{"formula": "bismuthinite (Bi2S3)", "sg": "Pnma", "lab value": "formation enthalpy -143.1 kJ/mol (298 K, tabulated standard enthalpy of formation)", "xc": "B3LYP", "formation energy [eV atom⁻¹]": -0.34}
{"formula": "zincblende InSb", "sg": "F-43m, cubic", "lab value": "formation enthalpy -30.5 kJ/mol (cubic, 298 K)", "xc": "r²SCAN, corrected for spin-orbit coupling", "formation energy [eV atom⁻¹]": -0.25}
{"formula": "Nd3Ni13B2 (neodymium nickel boride)", "sg": "P6/mmm, hexagonal", "xc": "MS2", "formation energy [eV atom⁻¹]": -0.29}
{"formula": "orthorhombic Ruddlesden–Popper La4Ni3O10", "sg": "Cmce, orthorhombic", "xc": "vdW-DF2", "formation energy [eV atom⁻¹]": -2.67}